PET-OMat-S (machine-learned potential) gives Mg₂Cd₂PdPtCu₆ [R3m, No. 160] an average volume per atom of 15.3 Å3/atom.

r2SCAN meta-GGA predicts that MoWOsTe₄ [P-1, No. 2] has an average volume per atom of 26.0 Å3/atom.

r2SCAN meta-GGA gives Mg₆Ga₂N [Fm-3m, No. 225] an average volume per atom of 17.5 Å3/atom.

r2SCAN meta-GGA gives RbKSb₂S₄ [C2, No. 5] an average volume per atom of 31.6 Å3/atom.

r2SCAN meta-GGA gives La₅P₄S [I4/mmm, No. 139] an average volume per atom of 27.5 Å3/atom.

PET-OMat-S+D3(BJ) (machine-learned potential) gives Li₂SiTeSe₂ [Cmc2₁, No. 36] an average volume per atom of 24.0 Å3/atom.

HSE06 hybrid DFT predicts that Mg₆ZnIn₂ [P-62m, No. 189] has an average volume per atom of 21.8 Å3/atom.

r2SCAN meta-GGA predicts that Ba₆GaBi₂ [P-62m, No. 189] has an average volume per atom of 43.6 Å3/atom.

MACE-MPA-0 (machine-learned potential) predicts that PdPtSi [P4/nmm, No. 129] has an average volume per atom of 15.3 Å3/atom.

r2SCAN meta-GGA gives Ca2O2Cl3 [C2/m] an average volume per atom of 21.9 Å3/atom.

When In2S3 (R-3c) is measured, the volume is 21.83 Å³/atom (diffraction). r2SCAN meta-GGA predicts that indium(III) sulfide [Cc, No. 9] has an average volume per atom of 26.3 Å3/atom.

r2SCAN meta-GGA gives Ba₂Zn [I4/mcm, No. 140] an average volume per atom of 43.5 Å3/atom.

r2SCAN meta-GGA predicts that ZrAuIn [P6₃mc, No. 186] has an average volume per atom of 21.1 Å3/atom.

MACE-MPA-0 (machine-learned potential) gives Co₃CuAl₄ [P4/mmm, No. 123] an average volume per atom of 11.9 Å3/atom.

DFT (PBEsol) predicts that BaPd₂P₄ [I4/mmm, No. 139] has an average volume per atom of 19.5 Å3/atom.

SevenNet-0+D3(BJ) (machine-learned potential) gives LaHCl₂ [Cmcm, No. 63] (remark: doubtful: it relaxed to a cell whose proportions differ from the given one's by over 8%) an average volume per atom of 21.0 Å3/atom.

r2SCAN+rVV10 predicts that ScCr2W3 [Cm] has an average volume per atom of 14.9 Å3/atom.

DFT (PBEsol) predicts that CoNiAl₃ [Imm2, No. 44] has an average volume per atom of 12.9 Å3/atom.

r2SCAN meta-GGA gives BaAuO₂ [C2/m, No. 12] an average volume per atom of 23.3 Å3/atom.

r2SCAN+D3(BJ) predicts that ScInS₃ [P2₁/m, No. 11] has an average volume per atom of 24.4 Å3/atom.

MEAM (force field) predicts that Mn₅Co₂ [C2/c, No. 15] has an average volume per atom of 11.8 Å3/atom.

DFT (PBEsol) gives Sr₂CaLaTe₄ [P2/m, No. 10] an average volume per atom of 33.7 Å3/atom.

r2SCAN meta-GGA predicts that ordered InP₀.₆As₀.₄ [R-3m, No. 166] has an average volume per atom of 21.6 Å3/atom.

Experimentally, RbLaS2 (R-3m) has a volume of 30.54 Å³/atom (293 K, diffraction). HSE06 hybrid DFT gives RbLaS₂ [R-3m, No. 166] an average volume per atom of 30.7 Å3/atom.